zinc-blende GaP: calculated and measured properties

Density: calculated: DFT-r2SCAN 4.13 g/cm³; DFT (LDA) 4.257 g/cm³; HSE06+D3 4.24 g/cm³; DFT-PBE 4.01 g/cm³; r2SCANh 4.14 g/cm³; HSEsol 4.19 g/cm³; B3LYP 3.95 g/cm³; DFT-HSE06 4.09 g/cm³; optB86b-vdW 4.07 g/cm³; r2SCAN+D4 4.18 g/cm³; DFT-PBEsol 4.161 g/cm³; r2SCAN+rVV10 4.16 g/cm³ | measured: 4.14 g/cm³ (zincblende, 300 K)
Band gap: calculated: DSH+SOC 2.33 eV; PBE+D4 1.59 eV; DFT-PBEsol 1.46 eV; mBJ 2.44 eV; QSGW, on the r2SCAN structure 2.69 eV; DFT (LDA) 1.43 eV; GW (G₀W₀@PBE) 2.11 eV; DFT-HSE06 2.28 eV; GW (G₀W₀@LDA) 2.27 eV; DFT-r2SCAN 1.86 eV; DFT-PBE 1.58 eV; GW (G₀W₀@PBEsol) 2.06 eV; GW (G₀W₀@r2SCAN) 2.42 eV; PBE0 2.98 eV | measured: 2.26 eV (zinc blende, indirect); 2.24 eV (p-type); 2.3 eV (zincblende, 300 K); 2.35 eV (sphalerite, 298 K)
Electron mass: calculated: mBJ 0.345 m_e; PBE+D3(BJ) 0.308 m_e; DFT-r2SCAN 0.307 m_e; LDA (VWN) 0.304 m_e; DFT-PBEsol 0.309 m_e; PBEsol+D3 0.305 m_e; DFT (LDA) 0.308 m_e; RPBE+D3+SOC 0.311 m_e; PBEsol+D3(BJ) 0.31 m_e; revPBE 0.318 m_e; LDA+SOC 0.299 m_e; rSCAN 0.31 m_e; RPBE 0.092 m_e; DFT-PBE 0.308 m_e | measured: 0.25 m_e (n-type, cyclotron mass, B along [100], pulsed-field cyclotron resonance); 0.35 m_e (zincblende)
Longitudinal speed of sound: calculated: LAK 6.231 km/s; DFT-PBE 6.01 km/s; PBEsol+D3 6.175 km/s; PBE+D3 6.031 km/s; optB88-vdW 5.99 km/s; r2SCAN, from the elastic constants 6.32 km/s; DFT-r2SCAN 6.362 km/s; DFT-PBEsol 6.119 km/s; OFR2 6.25 km/s; DFT (LDA) 6.24 km/s; r2SCAN+D3 6.35 km/s; revPBE+D3 6.13 km/s; PET-MAD-S 1.6 (machine-learned potential) 5.908 km/s; vdW-DF2 5.73 km/s | measured: 6.32 km/s (298 K)
Cohesive energy: calculated: the RPA on formation and cohesion (on r2SCAN's orbitals) 3.56 eV/atom; diffusion Monte Carlo, on the r2SCAN structure 3.66 eV/atom; diffusion Monte Carlo on cohesion (with LDA's fixed nodes) 3.67 eV/atom; AFQMC, on the r2SCAN structure 3.76 eV/atom; DFT-r2SCAN 3.64 eV/atom; DFT-PBE 3.48 eV/atom; AFQMC 3.761 eV/atom; r2SCAN+rVV10 3.8 eV/atom; AFQMC on cohesion (with the RPA's size correction) 3.76 eV/atom; RPA, on the r2SCAN structure 3.56 eV/atom | measured: 165.6 kcal/mol, or 3.591 eV per atom (298 K); 3.7 eV per atom
Thermal expansion at 300 K: calculated: first-order quasi-harmonic phonons in HSE06 (with r2SCAN's k-mesh correction) 4.9 10⁻⁶/K; DFT (LDA) 4.679 10⁻⁶/K; r2SCAN, quasi-harmonic to first order 5.2 10⁻⁶/K; PET-OMAD-S (machine-learned potential) 4.852 10⁻⁶/K; DFT-r2SCAN 5.2 10⁻⁶/K; DFT-PBEsol 4.907 10⁻⁶/K; fully quasi-harmonic phonons in HSE06 (with r2SCAN's k-mesh correction) 5 10⁻⁶/K; PBEsol, fully quasi-harmonic 5.2 10⁻⁶/K; a learned potential, quasi-harmonic to first order, on a structure that the potential relaxed and DFT didn't 4.6 10⁻⁶/K; PBEsol, quasi-harmonic to first order 5.1 10⁻⁶/K | measured: 5.3 10⁻⁶/K (cubic); 4.65 10⁻⁶/K (295 K); 4.7 10⁻⁶/K (sphalerite)
Young's modulus: calculated: DFT-HSE06 141 GPa; WC 132.9 GPa; PET-MAD-S 1.6+D3(BJ) (machine-learned potential) 125.3 GPa; DFT (LDA) 139.9 GPa; DFT-PBE 125.6 GPa; DFT-r2SCAN 142 GPa; DFT-PBEsol 131.9 GPa; PET-OMat-S (machine-learned potential) 122.3 GPa; revPBE+D3 133 GPa; optB88-vdW 123.1 GPa; PBE0 143 GPa; r2SCAN+D4 145.6 GPa; vdW-DF-cx 128 GPa; TPSS 129.4 GPa | measured: 140 GPa; 142.9 GPa (zincblende, isotropic polycrystal average); 139 GPa (polycrystal, 298 K)
Hole mobility at 300 K: calculated: AMSET in r2SCAN 203 cm²/(V s); PBEsol on HSE06 bands + SOC 237.9 cm²/(V s) | measured: 150 cm²/(V s) (300 K, handbook's upper value for pure samples); 135 cm²/(V s) (295 K, Hall mobility)
Electronic dielectric constant: calculated: r2SCAN with independent particles and r2SCAN's gap, on the r2SCAN structure 9.54; r2SCAN with independent particles and HSE06's gap, on the r2SCAN structure 8.84; DFT-PBE 10.64; DFT-PBEsol 10.63; revPBE 10.6; DFT-HSE06 8.92; PBE+D4 10.33; PBEsol+D3(BJ) 10.43; HSEsol 8.99; r2SCAN shifted to the HSE06 gap 8.84; r2SCAN with independent particles and G0W0's gap, on the r2SCAN structure 8.7; DFT-r2SCAN 9.36; DFT (LDA) 10.65; PBE+D3 10.4 | measured: 9.11; 9.075 (single crystal)
Shear modulus: calculated: DFT-HSE06 57.4 GPa; PET-MAD-S 1.6 (machine-learned potential) 49.69 GPa; DFT-PBE 51.2 GPa; LAK 55.82 GPa; RPBE+D3 49.16 GPa; PBE0 58.1 GPa; PET-MAD-S 1.6+D3(BJ) (machine-learned potential) 50.43 GPa; DFT-PBEsol 53.17 GPa; DFT (LDA) 56.39 GPa; TPSS 52.71 GPa; MACE-MPA-0+D3(BJ) (machine-learned potential) 39.44 GPa; DFT-r2SCAN 57.9 GPa; PBE+rVV10L 51.15 GPa; MS2 56.9 GPa | measured: 56.5 GPa; 58 GPa (zincblende, isotropic polycrystal average)